Compound & Symmetry & Case & Functional & Remark & Result & observed \\
\hline
InGa$_{4}$AlN$_{6}$ & Pmm2, orthorhombic & - & PBEsol & - & absorption edge at α = 10 μm⁻¹ 3.019 eV; reflectance (589 nm) 20.24 %; refractive index at 589 nm 2.593; 589 nm extinction coefficient 0.305; refractive index at 193 nm 2.640; 193 nm extinction coefficient 1.370 & - \\
β-cristobalite SiO$_{2}$ & I-42d, tetragonal & ε$_{biax}$ = +2.4% in the (100) plane & r2SCAN & - & strain-induced change in total energy 4.812 meV/atom; average of the two in-plane principal stresses (tension taken as positive) 2.432 GPa & - \\
Mn2AlAu & P4/mmm & - & LDA & - & average volume per atom 13.4 Å³/atom & - \\
TlCuBrI & P3m1, trigonal & - & r2SCAN & - & average volume per atom 35.6 Å³/atom & - \\
Pb$_{2}$Lu$_{2}$O$_{5}$ & P4/mmm, tetragonal & - & PBEsol & - & formation energy per atom -2.22 eV/atom & - \\
Ba2YNbO6 & Fm-3m & +1% uniaxial strain along [111], other dimensions held & GLLB-SC & - & computed lowest direct band-gap energy E$_{dir}$ 5.712 eV & unstrained Ba2YNbO6 (Fm-3m): band gap = 3.8 eV (powder, diffuse reflectance) \\
Mn3FeNi4 & P4/mmm & - & PBEsol+SOC & - & computed E$_{g}$ 0.00 eV & - \\
NaGaCr$_{2}$O$_{8}$ & C2/m, monoclinic & ε$_{biax}$ = +3.6% in the (100) plane & r2SCAN0 & - & computed lowest direct band-gap energy E$_{dir}$ 4.564 eV & - \\
Sc$_{2}$Pd$_{3}$ZnSi$_{4}$ & P-4m2, tetragonal & in the unit cell of Y$_{2}$Pd$_{3}$ZnSi$_{4}$ & MACE-MPA-0 (machine-learned potential) & - & G$_{VRH}$ 18.45 GPa; E$_{VRH}$ 51.94 GPa; elastic stiffness coefficient c$_{11}$ 127.1 GPa; elastic stiffness coefficient c$_{12}$ 51.64 GPa; elastic stiffness coefficient c$_{13}$ 95.84 GPa; elastic stiffness coefficient c$_{33}$ 146.6 GPa & - \\
ZrRuIr$_{2}$ & P4/mmm, tetragonal & - & MACE-MPA-0 (machine-learned potential) & - & G$_{VRH}$ 128.9 GPa; E$_{VRH}$ 329.6 GPa; elastic stiffness coefficient c$_{11}$ 359.7 GPa; elastic stiffness coefficient c$_{12}$ 194.6 GPa; elastic stiffness coefficient c$_{13}$ 190.1 GPa; elastic stiffness coefficient c$_{33}$ 360.1 GPa & - \\
Nb$_{2}$Rh$_{2}$GaBi & I-42d, tetragonal & - & vdW-DF2 & - & formation energy per atom -0.27 eV/atom & - \\
ZrPdAg & I4mm & - & WC & - & average DOS within approximately ±0.2 eV of the Fermi level 0.471 states/eV per atom; Fermi-surface average of v$_{F}$ 4.519 10⁵ m/s & - \\
MgSbTe2Br & C2/m & - & PBEsol & - & shear sound speed (polycrystalline) 1.711 km/s; Debye temperature (elastic) 180.9 K & - \\
Ba$_{2}$LiAg$_{3}$Al$_{4}$ & P-4m2, tetragonal & - & PBEsol & - & average DOS within approximately ±0.2 eV of the Fermi level 0.640 states/eV per atom & - \\
CuGeAsSe & R3m & - & r2SCAN & - & cell length a 3.949 Å; c lattice constant 19.33 Å; D$_{calc}$ 5.535 g cm⁻³; ⟨d$_{NN}$⟩ 2.366 Å & - \\
Xe & P63/mmc & at 1.5 GPa & PBE0 & - & computed E$_{g}$ 8.14 eV & Xe (Fm-3m) at ambient pressure: band gap = 9.3 eV (6 K, Wannier fit to the exciton series in reflectivity) \\
Zr$_{2}$Si$_{3}$C$_{2}$Ge$_{3}$ & R3m, rhombohedral & - & r2SCAN & - & D$_{calc}$ 4.658 g cm⁻³; ⟨d$_{NN}$⟩ 2.182 Å; cell length a 3.466 Å; c lattice constant 52.28 Å; mean distance between the Zr site and its first-shell neighbors 2.571 Å & - \\
Au$_{4}$Sn$_{2}$BiSb & Cccm, orthorhombic & - & r2SCAN & doubtful: it includes the strain energy of another functional's geometry & formation energy per atom -0.04 eV/atom & - \\
WRu$_{2}$Co & Pmm2, orthorhombic & - & optB88-vdW & doubtful: it includes the strain energy of another functional's geometry & formation energy per atom -0.02 eV/atom & - \\
Al$_{4}$InP$_{2}$Sb$_{3}$ & Imm2, orthorhombic & under uniaxial strain of +1.5% in the [001] direction, other dimensions fixed & revPBE0 & - & computed lowest direct band-gap energy E$_{dir}$ 2.134 eV & - \\
Ce$_{2}$Cu$_{2}$AlGa$_{5}$ & Amm2, orthorhombic & - & PET-OMat-S (machine-learned potential) & - & bulk modulus B$_{0}$ 75 GPa & - \\
ScOI & C2/m, monoclinic & ε$_{biax}$ = -3% in the (100) plane & LDA & - & computed E$_{g}$ 1.65 eV & - \\
CuCoCl$_{3}$Br & P1, triclinic & - & PBEsol & - & total magnetic moment per atom 0.00 Bohr magnetons per atom & - \\
MgIn$_{2}$AlSn$_{2}$ & Ibam, orthorhombic & - & PET-OMat-S (machine-learned potential) & - & bulk modulus B$_{0}$ 39 GPa & - \\
epsilon-Co$_{3}$N & - & - & SevenNet-l3i5 (machine-learned potential) & - & average volume per atom 9.9 Å³/atom & - \\
K$_{3}$BrI$_{2}$ & Imm2, orthorhombic & - & r2SCAN & - & conduction-band effective mass 0.47 m0 & - \\
Ba$_{6}$Bi$_{3}$S$_{2}$ & I4/mmm, tetragonal & - & PBEsol & - & computed E$_{g}$ 0.00 eV & - \\
SrLi$_{2}$InGe & I4mm, tetragonal & - & BEEF-vdW & - & computed E$_{g}$ 0.00 eV & - \\
Cu3SiTe4 & I-42m & - & PBEsol & - & average volume per atom 25.1 Å³/atom & - \\
Li3AuTe2 & I4132 & - & r2SCAN & - & D$_{calc}$ 5.615 g cm⁻³; ⟨d$_{NN}$⟩ 2.725 Å; cell length a 10.38 Å; mean bond length between the Li site and its 10 nearest neighbours 3.068 Å & - \\
MgCdZn4O6 & P3m1 & - & r2SCAN & - & conduction-band effective mass 0.21 m0 & - \\
AuCuBrI & P3m1, trigonal & - & r2SCAN & - & average volume per atom 28.1 Å³/atom & - \\